| crystal | space group | system | theory | remark | result | experimental value |
|---|---|---|---|---|---|---|
| SnTe₃ (tin telluride) | Cmcm | - | BEEF-vdW | - | formation energy -0.07 eV/atom | - |
| potassium pentafluoromanganate(III) | P4/mmm | - | SOGGA11 | not the ground state | magnetic moment 0.50 μB/atom | - |
| TaWSSe₃ | P3̄m1 | at 8 GPa | LDA | - | density of states within about 0.4 eV of the Fermi level 0.376 states/eV per atom | - |
| intermetallic Co₃CuAl₂ | P3m1 | at 6 GPa | optB86b-vdW | - | density of states within about 0.2 eV of the Fermi level 0.925 states/eV per atom; spin polarisation near the Fermi level -24.40 %; largest spin moment on one atom 1.070 μB | - |
| yttrium bromide | R3̄ | - | HSE12 | - | computed band gap 5.64 eV | - |
| chromium trihydride | Pm3̄m | - | PBEsol | - | magnetic moment 0.49 μB/atom | - |
| HfV₂WO₁₀ (hafnium vanadium tungsten oxide) | P4 | at 5 GPa | PBEsol | - | computed smallest direct gap 1.125 eV | - |
| AlB2-type yttrium disilicide | - | +1% uniaxial strain along [0001] | mBEEF | - | volume 18.9 Å³/atom | unstrained YSi2 (P6/mmm): volume 17.53 Å³/atom (diffraction) |
| intermetallic MoIr₃Pt₄ | I4/mmm | - | r2SCAN-L | - | formation energy -0.04 eV/atom | - |
| HfNbMoS₆ (hafnium niobium molybdenum sulfide) | R3 | - | r2SCAN+rVV10 | not the ground state | computed band gap 0.00 eV | - |
| NaCaTiBiO₆ | F4̄3m | - | mBJ | - | computed smallest direct gap 1.900 eV | - |
| PbB2S4 | I422 | - | PBEsol | doubtful | electron effective mass 0.78 m_e | - |
| intermetallic La₄Au₃Li | Pmm2 | - | PBEsol | - | volume 26.7 Å³/atom | - |
| LaY₂RhPd₂Al₃ | Amm2 | +3% uniaxial strain along [001], other dimensions held | WC | - | density of states within about 0.2 eV of the Fermi level 0.725 states/eV per atom | - |
| intermetallic PtAu₃Pd₃Al | C2/c | - | r²SCAN | - | density of states within about 0.4 eV of the Fermi level 0.399 states/eV per atom; shear modulus (Hill average) 43.64 GPa; Young's modulus (Hill average) 121.2 GPa; Poisson's ratio (Hill average) 0.388; longitudinal speed of sound in a polycrystal 3.991 km/s; transverse speed of sound in a polycrystal 1.706 km/s | - |
| intermetallic FeSn₈ | P6̄2m | - | HSE06 | - | volume 24.7 Å³/atom | - |
| GdHgAsO | P4/nmm | - | v2-sregTM | - | electron effective mass 0.13 m_e | - |
| SrAg₂F₈ (strontium silver fluoride) | I422 | - | GW (G0W0@PBEsol) | - | reflectance at 589 nm 5.005 %; refractive index at 589 nm 1.576; extinction coefficient at 589 nm 0.000; refractive index at 193 nm 2.016; extinction coefficient at 193 nm 0.167 | - |
| intermetallic Ni₂CuIn₂ | P3̄m1 | -1.5% biaxial strain in the (0001) plane | MGGAC | - | density of states within about 0.2 eV of the Fermi level 0.553 states/eV per atom | - |
| La₂Ni₄GaSi₃ (lanthanum nickel gallium silicide) | P4̄m2 | - | MACE-MPA-0 (machine-learned potential) | without LO-TO splitting | highest zone-center phonon 285 cm-1 | - |
| SrAg₂GeS₂Se₂ | P1 | -2% biaxial strain in the (010) plane | HSE06 | - | computed band gap 1.25 eV | - |
| VNb2WSe8 | Pmm2 | - | OFR2 | doubtful: it includes the strain energy of another functional's geometry | formation energy -0.82 eV/atom | - |
| InGaS₃ (indium gallium sulfide) | Cmc2₁ | -2.4% biaxial strain in the (010) plane | SevenNet-l3i5+D3(BJ) (machine-learned potential) | - | energy relative to the unstrained cell 9.773 meV/atom; mean in-plane stress, positive in tension -3.008 GPa | - |
| Cd₂Zn₄S₅Te | P3 | - | PET-OMAD-S (machine-learned potential) | - | formation energy -0.68 eV/atom | - |